First-principles data

compound & space group & functional & remark & result & experimental value \\
\hline
monoclinic C10H11N3O3 & Cc & r²SCAN+rVV10 & - & ΔE_hull 288 meV per atom; cohesive energy 4.84 eV atom⁻¹; density ρ 1.54 g cm⁻³ & - \\
monoclinic CuZn2In intermetallic & P2_1/m & r2SCAN & - & resistivity–mean free path product along the worst axis 12.1 ×10⁻¹⁶ Ω m² & - \\
hexagonal Zr2Se (zirconium selenide) & P6_3/mmc & r2SCAN & - & average atomic basin volume of zirconium from Bader analysis 20.9 Å3; average atomic basin volume of selenium from Bader analysis 24.1 Å3 & - \\
cubic Li3Cu4F12 (lithium copper fluoride) & Im-3 & r2SCAN & - & calculated bandgap 0.00 eV & - \\
rocksalt GaN & - & r2SCAN & - & modulus of rigidity (G) 163 GPa; elastic modulus (E) 400 GPa; Poisson's ratio 0.23; density ρ 7.42 g cm⁻³; bulk modulus B 244 GPa; Ranganathan–Ostoja-Starzewski anisotropy index 1.1 & bulk modulus = 208 GPa (NaCl type, high-pressure phase, equation-of-state fit, high-pressure X-ray diffraction); GaN (P63mc): Young's modulus = 294 GPa, Poisson's ratio = 0.183 (298 K), density = 6.15 g/cm³ (298 K); GaN (wurtzite, P63mc): shear modulus = 121 GPa (single crystal, indentation) \\
tetragonal La3Co2(CN)2N & I4/mmm & r2SCAN & - & second-order elastic constant C11 274 GPa; second-order elastic constant C12 163 GPa; second-order elastic constant C13 92.1 GPa; second-order elastic constant C33 285 GPa; second-order elastic constant C44 75.4 GPa; second-order elastic constant C66 139 GPa & - \\
cubic Ca6Sn2ON & Fm-3m & r2SCAN & metallic, and in good metals electrons carry most of the heat & electronic heat conductivity λ_e at 300 K by the Wiedemann–Franz–Lorenz law 20 W/m·K; Pugh ratio (K/G) 1.54; speed of sound (longitudinal) 5.47 km/s; transverse speed of sound 3.22 km/s; mean sound velocity v_m 3.57 km/s; Debye temperature 375 K; κ_min 0.82 W/m·K & - \\
orthorhombic La11Pd4Zn9 intermetallic & Cmmm & r2SCAN & - & DOS(E_F) 0.76 per eV per atom & - \\
monoclinic Y3CoGa3 intermetallic & C2/m & r2SCAN & - & average atomic basin volume of yttrium from Bader analysis 17.4 Å3; average atomic basin volume of cobalt from Bader analysis 19.1 Å3; average atomic basin volume of gallium from Bader analysis 26.7 Å3 & - \\
BiNiSe & Pmn21 & r2SCAN & - & magnetic moment 0.13 Bohr magnetons per atom & - \\
orthorhombic SrZnOS & P2_12_12_1 & r2SCAN & - & splitting of the top two valence bands 0.00 eV & - \\
trigonal AgAl5 intermetallic & P-3m1 & r2SCAN & - & zz component of the Ag electric-field-gradient tensor in its principal axis system 0.33 ×10²¹ V/m²; electric field gradient asymmetry η at the silver nucleus 0.00 & - \\
orthorhombic Pt2Ge (platinum germanide) & Pnma & r2SCAN & - & volume-specific absorption cross-section σ_abs/V of a small sphere in H₂O (400–700 nm) 14 μm²/μm³; volume-specific absorption cross-section σ_abs/V of a small sphere in H₂O (700–1350 nm) 4.8 μm²/μm³ & - \\
triclinic Sr2Cu(SeO3)3 & P-1 & r2SCAN & - & magnetic moment 0.00 Bohr magnetons per atom & - \\
rhombohedral RbAtF2 & R-3m & r2SCAN & - & density ρ 4.65 g cm⁻³ & - \\
Na3MoCl6 & P-31c & r²SCAN+U+rVV10 & - & μ_0M 0.14 T & - \\
hexagonal LaHPo & P-6m2 & r2SCAN & - & cell volume per atom 24.3 Å^3/atom & - \\
orthorhombic Sr2PtAu3 intermetallic & Pmm2 & r2SCAN & - & imaginary part of the interband dielectric function at 0.5 eV 20; imaginary part of the interband dielectric function at 0.75 eV 8.1; imaginary part of the interband dielectric function at 1 eV 5.6; imaginary part of the interband dielectric function at 1.25 eV 7.1; imaginary part of the interband dielectric function at 1.5 eV 9.9; imaginary part of the interband dielectric function at 2 eV 9.8 & - \\
monoclinic C7H6N2O5 & Cc & r²SCAN+rVV10 & - & calculated bandgap 2.74 eV & - \\
cubic FeScF6 (iron scandium fluoride) & Fm-3m & r²SCAN+U & - & maximum integrated spin magnetization within an atomic sphere 4.12 μ_B & - \\
Ta4Mo2Ga3C3 & C2/c & r2SCAN & - & Ta 5d electron count per atom (filled states) 3.9; Ta 5d-band center vs. E_F (occupied states) -3.77 eV; Mo 4d electron count per atom (filled states) 5.2; Mo 4d-band center vs. E_F (occupied states) -3.42 eV; Ga 4s electron count per atom (filled states) 1.1; Ga 4s-band center vs. E_F (occupied states) -6.96 eV & - \\
monoclinic Cs2NaCo(CN)6 & P2_1/c & r2SCAN & - & rate of change of the band gap with pressure 53.7 meV/GPa; calculated volume deformation potential of the band gap a_V -1.17 eV; calculated direct band gap deformation potential ∂E_g,dir/∂ln V -1.17 eV; bulk modulus B 21.8 GPa & - \\
monoclinic Bi7Cu4S12 (bismuth copper sulfide) & C2/m & r2SCAN & - & cell volume per atom 23.3 Å^3/atom & volume = 22.27 Å³/atom (diffraction) \\
orthorhombic Nb2IrZn intermetallic & Pmmm & r2SCAN & - & niobium 4d density of states at the Fermi energy per eV per niobium atom 0.75; iridium 5d density of states at the Fermi energy per eV per iridium atom 0.35; zinc 3d density of states at the Fermi energy per eV per zinc atom 0.020 & - \\